DFT results

- U2PN2(10-11) surface (P-3m1), 8.7 Å film: r²SCAN (remark: doubtful: the average over energy may be far from the value at the Fermi level itself, and can even change the other way) density of states within about 0.2 eV of the Fermi level 0.550 states/eV per atom
- Au4Cu (I4/mmm), palladium atom occupying a gold lattice site (PdAu) (next to 8 Au and 4 Cu), 1 in 20: r²SCAN lattice constant a 2.876 Å, lattice constant c 19.59 Å, mean distance from the doped site to its 12 nearest neighbours 2.805 Å, change in volume per atom -0.809 %
- MgNiZn11 (P-1), neutral zinc vacancy (VZn) (next to 2 Mg, 1 Ni and 9 Zn), 26-atom cell: GGA-PBEsol density of states within about 0.4 eV of the Fermi level 0.304 states/eV per atom
- wurtzite GaP (P63mc): r²SCANh calculated widest gap near the Fermi level 2.231 eV, calculated gap between filled and empty levels 2.231 eV; vs experiment: GaP (wurtzite, P63mc): band gap 2.13 eV (nanostructure, 4 K)
- CaScNi2Al4 (Amm2), yttrium atom occupying a calcium lattice site (YCa), 1 in 4: HSE substitution energy -1.06 eV
- Sc4P3Te (P6_3/mmc): MVS density of states within about 0.4 eV of the Fermi level 0.252 states/eV per atom
- LaFeO3 (Pnma), sulfur atom occupying an oxygen lattice site (SO) (5-fold site), 1 in 24: r²SCAN (remark: doubtful) net spin moment of the cell 26.64 μB
- Sc5TiAs6 (C2/m): r²SCAN+SOC density of states within about 0.4 eV of the Fermi level 0.302 states/eV per atom
- ScIrSn(10-10) surface (P-62m), 6.5 Å film: BEEF-vdW (remark: doubtful: it includes the strain energy of another functional's geometry) surface energy 1.46 J/m2
- NaBC (P-6m2), Ge substituting for B, 1 in 12: MS-PBEl (remark: doubtful) net spin moment of the cell 0.188 μB, largest spin moment on one atom 0.019 μB
- paramontroseite VO2: GGA-PBEsol density of states within about 0.4 eV of the Fermi level 0.511 states/eV per atom, spin polarisation near the Fermi level 86.25 %, largest spin moment on one atom 0.840 μB
- Cd4SSe2Te (Amm2): revTPSS formation energy -0.48 eV/atom
- Y2Rh3Au (R-3m), neutral Y-on-Rh antisite, 24-atom cell: HSE density of states within about 0.4 eV of the Fermi level 0.584 states/eV per atom
- In4S3Se2Te (Cm): r²SCAN+D3(BJ) lattice constant a 6.958 Å, lattice constant b 3.906 Å, lattice constant c 18.91 Å
- Ag3PSe4 (Pmn2_1): GGA-PBEsol volume 23.3 Å³/atom
- TiMnRh2 (P4/mmm), neutral rhodium on the manganese site (RhMn), 32-atom cell, from the pure elements: r²SCAN+rVV10 (remark: doubtful: it includes the strain energy of another functional's geometry) formation energy 1.72 eV
- V2Cr2GaSe8(110) surface (Imm2), 10.1 Å film: r²SCAN (remark: doubtful: the cells may differ in a second way, such as a distortion that only some of them made, so their differences needn't come from the stated change) calculated band gap 0.30 eV
- KClF2(11-20) surface (R-3m), 6.5 Å film: r²SCAN+D3(BJ)-ATM surface energy 0.23 J/m2
- CdInSbTe (R3m): GGA-PBEsol calculated gap between filled and empty levels 0.069 eV
- BaHfP2 (C2/m): TPSS density of states within about 0.4 eV of the Fermi level 0.198 states/eV per atom
- Zn4PS2Cl (I4/mmm): OFR2 density of states within about 0.4 eV of the Fermi level 0.177 states/eV per atom
- CaPd3Bi (Imma): GGA-PBEsol density of states within about 0.4 eV of the Fermi level 0.504 states/eV per atom
- Ni4CuIn (F-43m), neutral indium vacancy (VIn), 24-atom cell: GGA-PBEsol (remark: not the ground state; doubtful) density of states within about 0.4 eV of the Fermi level 1.060 states/eV per atom
- InGa2AlO6(110) surface (C2/c), 13.0 Å film: r²SCAN+rVV10 ionization energy 6.98 eV
- ScAgCuIn(110) surface (F-43m), 13.8 Å film: HSE12 calculated band gap 0.00 eV
- AuZn2Ga, thin film exposing the (110) face, about 7 Å thick, with Ni for the outermost Au: GGA-PBEsol mean distance to the nearest neighbour 2.526 Å, height between the outermost atoms 4.874 Å, distance from a replaced site to the nearest atom of the rest of the film 2.485 Å
- Ag8As(100) surface (I4/mmm), 13.0 Å film: GGA-PBEsol calculated band gap 0.00 eV
- KMgSbCl6 (P312): HSE calculated widest gap near the Fermi level 4.275 eV, calculated gap between filled and empty levels 4.275 eV
- SrTa2O6 (Pnma), ruthenium atom occupying a tantalum lattice site (RuTa), 1 in 8: HSE lattice constant a 11.01 Å, lattice constant b 7.613 Å, lattice constant c 5.618 Å, mean distance from the doped site to its 6 nearest neighbours 1.942 Å, change in volume per atom -0.812 %
- ordered HfS0.5Se1.5 (P2_1/m): rVV10 lowest optical phonon at the zone centre (negative if imaginary) 37.37 cm⁻¹
- Si7C (I-42m), neutral carbon interstitial (C_i), 32-atom cell, Si-rich: r²SCAN formation energy 2.23 eV
- HfSeHBr, neutral selenium vacancy (VSe) in a sheet, 36-atom cell: GGA-PBEsol calculated gap between filled and empty levels 0.912 eV